A (100) slab of orthorhombic In3PAsSb (Imm2) (6.5 Å thick) was studied in HSE06, where its E_vac − E_CBM equals 4.3 eV.
Within PBEsol, HfNbTi2O8 (Cmm2) is found to have a volume per atom of 11 Å3/atom.
Within PBEsol, monoclinic SnGeSi10 (Pm) is found to have a volume per atom of 21 Å3/atom.
Zn3S2Se (Cm) was studied in r2SCAN+D3(BJ)-ATM, where its volume per atom equals 20 Å3/atom.
Within PBEsol, the neutral point defect Li_{i} in rhombohedral Li6AgZn (R-3m) (32-atom host supercell, chemical potentials taken from the elemental phases) is found to have a ΔE_f of 0.8 eV.
A neutral Cu vacancy in Cu (Fm-3m) (27-atom cell) was studied in LDA, where its average outward displacement of the defect's nearest neighbors equals -0.026 angstrom and its maximum host-atom displacement equals 0.026 angstrom.
In experiments on undoped Cs3Sb2Cl9 (P321), the optical gap is 2.86 eV (single crystal, 295 K, UV-vis absorption edge). The point defect Pb_{Sb} in alpha-Cs3Sb2Cl9 (P321) (1-in-4 replacement) was studied in PBE, where its calculated largest gap near E_F equals 2.216 eV and its calculated energy gap between occupied and unoccupied states equals 0.000 eV.
Within r²SCAN, a (110) slab of CoNiAl2 (with a thickness of about 10 Å) is found to have a DOS near E_F (about ±0.2 eV) of 0.441 states/eV per atom, a DOS spin polarization near E_F of 13.19 % and a largest on-site spin moment of 1.073 μ_B.
A (11-20) slab of trigonal ordered Ge0.5SiSn0.5C (P3m1) (3.5 Å thick) was studied in PBE (remark: doubtful: it includes the strain energy of another functional's geometry), where its surface energy γ equals 0.7 J m-2.
rhombohedral LaMn2Ge (R-3m) was studied in PW91, where its DOS near E_F (about ±0.4 eV) equals 0.896 states/eV per atom.
The neutral point defect Vac_{O} (next to 1 Ti) in tetragonal ordered PbZr0.5Ti0.5O3 (P4mm) (30-atom host supercell, chemical potentials taken from the elemental phases) was studied in MACE-MPA-0 (machine-learned potential), where its ΔE_f equals 4.9 eV.
Within PET-OMat-S (machine-learned potential), tetragonal TaNiAl2 (I-4m2) is found to have an elastic stiffness c44 of 39.87 GPa.
Within optB88-vdW, a 2D slab of 1T-HfSe2 (1 layer thick) is found to have an electron band mass of 0.32 m_0.
Within r2SCAN+D3(BJ), Cd3Zn2S5 (Cm) (remark: doubtful: it includes the strain energy of another functional's geometry) is found to have an E_f of -0.9 eV/atom.
A (110) slab of orthorhombic MnCoNi2 (Pmmm) (7.9 Å thick) was studied in LDA (remark: not the ground state; doubtful), where its DOS near E_F (about ±0.2 eV) equals 1.375 states/eV per atom and its largest on-site spin moment equals 2.818 μ_B.
Within MACE-MPA-0 (machine-learned potential), monoclinic TiNbGe2Si2 (C2) is found to have a volume per atom of 15 Å3/atom.